{"compound": "rock-salt tin monotelluride", "method": "DFT-PBE", "volume [Å³/atom]": 32.9, "expt.": "volume 31.11 Å³/atom (diffraction)"}
{"compound": "LiSbO3 (lithium antimonate)", "space_group": "R-3, rhombohedral", "method": "DFT (r2SCAN)", "volume [Å³/atom]": 11.3, "expt.": "LiSbO3 (Pnna): volume 10.78 Å³/atom (diffraction)"}
{"compound": "zinc-blende GaP", "space_group": "F-43m", "method": "rSCAN", "volume [Å³/atom]": 20.5, "expt.": "volume 20.24 Å³/atom (diffraction)"}
{"compound": "ZnSnN2 (zinc tin nitride)", "space_group": "P-4m2, tetragonal", "method": "PBE+D3", "volume [Å³/atom]": 13.9}
{"compound": "Pt2SnSi", "space_group": "Pmn21, orthorhombic", "system": "biaxial ε∥ = +1%, (001) plane", "method": "DFT-PBEsol", "volume [Å³/atom]": 17.2}
{"compound": "In2GaAlO4", "space_group": "P-3m1", "method": "MACE-MPA-0 (machine-learned potential)", "volume [Å³/atom]": 13.0}
{"compound": "CaLa2HfZn4", "space_group": "R-3m", "system": "+1% uniaxial strain along [0001]", "method": "DFT-PBEsol", "volume [Å³/atom]": 22.7}
{"compound": "wurtzite boron phosphide", "method": "DFT (LDA)", "volume [Å³/atom]": 11.6, "expt.": "BP (F-43m): volume 11.77 Å³/atom (diffraction)"}
{"compound": "SrAl2Ga2", "space_group": "P-3m1, trigonal", "method": "DFT (r2SCAN)", "volume [Å³/atom]": 24.0}
{"compound": "Li2TaOF5", "space_group": "P31, trigonal", "method": "SevenNet-l3i5+D3(BJ) (machine-learned potential)", "volume [Å³/atom]": 11.0}
{"compound": "Cu2Al5", "space_group": "P63/mmc, hexagonal", "method": "SevenNet-l3i5 (machine-learned potential)", "volume [Å³/atom]": 15.0}
{"compound": "InGa2AlSe6", "space_group": "R3, rhombohedral", "system": "-3% axial strain in the [0001] direction", "method": "DFT (LDA)", "volume [Å³/atom]": 21.2}
{"compound": "B1 silver(I) bromide", "method": "PBE+D4", "volume [Å³/atom]": 23.7, "expt.": "volume 24.04 Å³/atom (diffraction)"}
{"compound": "GaB3N4", "space_group": "Imm2, orthorhombic", "system": "at a pressure of 3 GPa", "method": "rev-vdW-DF2", "volume [Å³/atom]": 9.7}
{"compound": "TiTaRuAl", "space_group": "F-43m", "system": "at 2 GPa", "method": "MACE-MPA-0 (machine-learned potential)", "volume [Å³/atom]": 15.7}
{"compound": "orthorhombic perovskite barium titanium oxide", "system": "biaxial ε∥ = -0.8%, (001) plane", "method": "DFT-PBE", "volume [Å³/atom]": 13.5, "expt.": "unstrained BaTiO3 (Amm2): volume 12.87 Å³/atom (diffraction)"}
{"compound": "In2ClBr", "space_group": "P4/mmm, tetragonal", "method": "WC", "volume [Å³/atom]": 27.7}
{"compound": "MnFeNi2", "space_group": "Pmmm, orthorhombic", "system": "biaxial ε∥ = +1.5%, (010) plane", "method": "MEAM (force field)", "volume [Å³/atom]": 11.8}
{"compound": "PtSSe", "space_group": "P3m1, trigonal", "system": "ordering with P3m1 symmetry, 60% of pairs unlike", "method": "PBE+D3(BJ)", "volume [Å³/atom]": 18.4}
{"compound": "Al3As2Sb", "space_group": "Cm, monoclinic", "system": "biaxial ε∥ = +1%, (001) plane", "method": "DFT-PBEsol", "volume [Å³/atom]": 25.2}
{"compound": "La2LuAl3S9", "space_group": "Cmmm", "system": "at 6 GPa", "method": "DFT-PBE", "volume [Å³/atom]": 19.1}
{"compound": "CoRu3GeSi3", "space_group": "Pm, monoclinic", "method": "PET-OMat-S (machine-learned potential)", "volume [Å³/atom]": 13.6}
{"compound": "CrN", "space_group": "I4/mmm", "method": "SevenNet-l3i5 (machine-learned potential)", "volume [Å³/atom]": 9.0, "expt.": "CrN (Fm-3m): volume 8.92 Å³/atom (diffraction)"}
{"compound": "MoTl2B2", "space_group": "Imm2, orthorhombic", "method": "DFT-PBEsol", "volume [Å³/atom]": 16.4}